high-pressure clinoenstatite (magnesium metasilicate) (C2/c)
functional: SevenNet-l3i5 (machine-learned potential)
V/N: 10.5 Å^3/atom
experimental value: MgSiO3 (Pbca): volume 10.41 Å³/atom (diffraction)

Ta3Mo5 (Imm2), +2% (100) biaxial strain
functional: PET-OMat-S (machine-learned potential)
total energy per atom referenced to zero strain: 16.26 meV/atom
mean in-plane stress σ∥ (positive = tensile): 7.692 GPa

CoIn4Ni8 (C2/m)
functional: MACE-MPA-0 (machine-learned potential)
isotropic shear modulus μ (Hill approximation): 44.10 GPa
E_VRH: 119.4 GPa
ν_VRH: 0.354
polycrystalline longitudinal sound velocity: 4.603 km/s
transverse sound velocity vt of the polycrystalline aggregate: 2.190 km/s
ΘD (elastic): 306.4 K

HgBiSb (C2/m)
functional: M11-L
density of states within about 0.2 eV of the Fermi energy: 0.178 states/eV per atom